First-principles data

* Ni3SnO6 in R3, No. 146: PBE+U largest local magnetic moment (spin contribution) 1.710 μB
* MnSb2F12, sheet, +1.5% uniaxial strain in its plane, at right angles to a shortest lattice vector, other dimensions held: HSE03 largest local magnetic moment (spin contribution) 4.292 μB
* ordered Mn3Sn0.5Ge0.5C in P4/mmm, No. 123: revPBE largest local magnetic moment (spin contribution) 2.063 μB
* AgCuCr2O4 in C2/m, No. 12, sheared by +2.25% between the [100] and [010] axes: DFT-LDA largest local magnetic moment (spin contribution) 2.715 μB, strain energy per atom 0.424 meV per atom, shear stress σ_s 0.553 GPa
* Cs2TlFeF6 in Fm-3m, No. 225: DFT-LDA largest local magnetic moment (spin contribution) 4.052 μB
* AgCrSSe in R3m, No. 160, under uniaxial strain of +1.5% in the [0001] direction: DFT-LDA largest local magnetic moment (spin contribution) 3.171 μB
* Ti2TaVO8 in Cmm2, No. 35: PBE+U largest local magnetic moment (spin contribution) 1.778 μB
* Li4Co3OF8 in Cm, -1% biaxial strain in the (100) plane: r2SCAN meta-GGA largest local magnetic moment (spin contribution) 2.619 μB, strain energy per atom 1.148 meV per atom, average in-plane stress (tensile positive) -1.981 GPa
* orthorhombic lithium copper vanadate: HSE06 hybrid DFT largest local magnetic moment (spin contribution) 0.736 μB [measured: ordered moment 0.31 μB (for Cu, by neutron diffraction, on a single crystal)]
* Ag2CoSn in Fm-3m, No. 225: r2SCAN meta-GGA largest local magnetic moment (spin contribution) 1.762 μB
* hexagonal CsMnF3 in P63/mmc: PBE+U largest local magnetic moment (spin contribution) 4.670 μB [measured: CsMnF3 (Pm-3m): ordered moment 4.77 μB (for Mn, 10 K, neutron powder diffraction)]
* AgInCr4Se8 in F-43m, No. 216: r2SCAN meta-GGA largest local magnetic moment (spin contribution) 2.882 μB
* ordered CrAl0.5Ga0.5O3 in R3, No. 146: r2SCAN meta-GGA (remark: not the ground state) largest local magnetic moment (spin contribution) 2.862 μB
* Cu2Cr6B4O17 in Cm, No. 8: r2SCAN meta-GGA largest local magnetic moment (spin contribution) 2.870 μB
* Mg8Sc2Fe in P4/mmm: GGA-PBE largest local magnetic moment (spin contribution) 2.310 μB
* BaFeVF7 in C2: PBE+U largest local magnetic moment (spin contribution) 3.780 μB
* cobalt dichloride, two-dimensional structure, +2% in-plane uniaxial strain perpendicular to the shortest lattice vector, other dimensions fixed: HSEsol largest local magnetic moment (spin contribution) 2.674 μB
* AlFe3O6 in R3, No. 146: PBE+U largest local magnetic moment (spin contribution) 4.214 μB
* Eu3Ni2In7 in Cmmm, No. 65: PBE+U largest local magnetic moment (spin contribution) 6.750 μB
* HfTi2VO8 in P2/m, No. 10: GGA-PBEsol largest local magnetic moment (spin contribution) 0.949 μB
* BaFe2Cr2O8 in R-3, No. 148: PBE+U largest local magnetic moment (spin contribution) 4.250 μB
* alpha-quartz-type FePO4 in P3121, -1% biaxial strain in the (11-20) plane: GGA-PBEsol (remark: not the ground state) largest local magnetic moment (spin contribution) 3.960 μB, strain energy per atom 0.749 meV per atom, average in-plane stress (tensile positive) -0.507 GPa [measured: FePO4 (Pnma): ordered moment 4.15 μB (for Fe, at 2 K, by neutron diffraction, on a powder)]
* Mn4Co4CN in P4/mmm: HSE06 hybrid DFT largest local magnetic moment (spin contribution) 3.091 μB
* KBa3V4O12 in Pmmm, No. 47: r2SCAN meta-GGA largest local magnetic moment (spin contribution) 1.170 μB
* cobalt(II) selenide in P6_3/mmc, No. 194: DFT-LDA (remark: doubtful) largest local magnetic moment (spin contribution) 0.000 μB
* LaCo4Sb12 in Im-3, No. 204: GGA-PBE largest local magnetic moment (spin contribution) 0.000 μB
* Li6TiV2F18 in C2, No. 5: r2SCAN meta-GGA largest local magnetic moment (spin contribution) 0.970 μB
* VTaO4 in R-3m, No. 166: GGA-PBE largest local magnetic moment (spin contribution) 1.902 μB, hole eff. mass (directional harmonic avg.) 2.342 m_0
* CaNi4O8 in R-3m, No. 166, (0001) plane strained biaxially by -3.6%: DFT-LDA largest local magnetic moment (spin contribution) 1.072 μB
* La2NiSnO6 in P2_1/c, No. 14, ferromagnetic: r²SCAN+rVV10 largest local magnetic moment (spin contribution) 1.653 μB
* MnS2 in Pnnm: HSEsol largest local magnetic moment (spin contribution) 1.384 μB [measured: MnS2 (pyrite, Pa-3): ordered moment 5 μB (for Mn)]
* Pb2CoVO6 in Pmm2: RPBE largest local magnetic moment (spin contribution) 2.832 μB